Simulation summary

Crystal & Space group & System & Functional & Volume [Å³ per atom] & observed \\
\hline
Sc$_2$InN$_3$ (scandium indium nitride) & P$\bar{3}$m1 & +2% (10$\bar{1}$0) biaxial strain & PET-OMAD-S (machine-learned potential) & 11.9 & - \\
MgAgZn$_2$ intermetallic & Fm$\bar{3}$m & - & PBE & 16.4 & - \\
HfTiO4 & P-4m2 & - & PBEsol & 10.2 & - \\
KBiSn2O6 & Amm2 & - & SevenNet-l3i5 (machine-learned potential) & 14.1 & - \\
rock-salt ScN & Fm-3m & - & PBEsol & 11.1 & volume 10.94 Å³/atom (diffraction) \\
Cr$_3$Ge (chromium germanide) & Pm$\bar{3}$n & uniaxially strained by -1% along [110] & PBEsol & 11.6 & - \\
HfZrSe$_4$ (hafnium zirconium selenide) & P$\bar{3}$m1 & - & optB88-vdW & 25.6 & - \\
Ba$_2$HfZrO$_6$ (barium hafnium zirconium oxide) & P4/mmm & - & AM05 & 14.6 & - \\